Simulation summary

* As4Sr3(010) surface (space group Fdd2), 4.4 Å film: SCAN calculated band gap 1.28 eV
* tetragonal scheelite BiO4V(001) surface (space group I41/a), 5.8 Å film: DFT-PBE calculated band gap 2.62 eV
* ordered Mg0.5Cd0.5S0.5Te0.5 (space group Pmm2): PBE0@PBE calculated band gap 2.63 eV
* α-GaO4P (space group P3121): DFT-PBEsol calculated band gap 4.57 eV; vs lab value: band gap 7.1 eV
* CdAsP (space group I212121): DFT (r2SCAN) calculated band gap 0.82 eV
* B2PSb(11-20) surface (space group P3m1), 5.2 Å film: revPBE calculated band gap 0.00 eV
* diamond (C), (110) slab, 3.8 Å film, hydrogen-capped: PBE+D3(BJ) calculated band gap 2.75 eV; vs lab value: bulk C (diamond, Fd-3m): band gap 5.33 eV (298 K)
* berndtite (S2Sn) (space group P-3m1): PBEsol+D3 calculated band gap 1.09 eV; vs lab value: band gap 2.3 eV (hexagonal)